Simulation summary

When LaCoO3 (C2/c) is calculated with r²SCAN+U, the formation energy from the elements is -2.5 eV/atom. In experiments on LaCoO3 (R-3c), the formation enthalpy is -1232 kJ/mol (powder, 298.15 K, acid solution calorimetry).
When Cs2TiF6 (P-3m1) is calculated with DFT-HSE06, the calculated bandgap is 7.3 eV.
We ran r²SCAN+U fit to orders, Monte Carlo on Ca2Mn3O8 (C2/m) (transition: Curie) and found that its Curie temperature T_C by total-energy mapping is 13 K.
When USi2B2 (P4/mmm) is calculated with DFT-r2SCAN, the maximum local magnetic moment is 1.31 Bohr magnetons, the J_s is 0.00 T, the unsigned degree of spin polarisation at E_F is 0.0 % and the energy of the lowest non-ferromagnetic order relative to the ferromagnetic state is -21 meV per magnetic atom.
When Tl2MnCr2O6 (Pnma) is calculated with r²SCAN+rVV10, the modulus of rigidity is 28 GPa and the Young's modulus of elasticity is 77 GPa.
When PdAl2Cl8 (P21/c) is calculated with r²SCAN+rVV10, the formation energy from the elements is -1.5 eV/atom.
We ran DFT-r2SCAN on LiAgSe (C2/m) and found that its crystal density is 5.43 g/cm3 and its cohesive energy is 3.09 eV/atom.
When LaRh2Zn3 (P6/mmm) is calculated with DFT-r2SCAN, the magnetic moment per atom is 0.0 μB/atom.
We ran r²SCAN+U on NaMnB2O5 (P-1) and found that its crystal density is 2.93 g/cm3 and its energy relative to competing phases is 27 meV/atom.
When Li4CuHgO4 (Pmm2) is calculated with DFT-r2SCAN, the crystal density is 5.24 g/cm3, the energy relative to competing phases is 121 meV/atom and the cohesive energy is 3.60 eV/atom.
We ran DFT-HSE06 on KVOF3 (Cmc21) and found that its calculated smallest direct gap is 4.27 eV.
When α-CdCrO4 is calculated with DFT-HSE06, the calculated bandgap is 3.5 eV.
When Hf3Fe4Ge4 (Immm) is calculated with DFT-r2SCAN, the formation energy from the elements is -0.4 eV/atom.
We ran r²SCAN+rVV10 on CsCoO2 (P212121) and found that its cell volume per atom is 18 Å³/atom.
When LaNiO3 (Pnma) is calculated with DFT-r2SCAN, the magnetic moment per atom is 0.2 μB/atom.
When Li3BaMg (Cm) is calculated with DFT-PBEsol, the magnetic moment per atom is 0.0 μB/atom.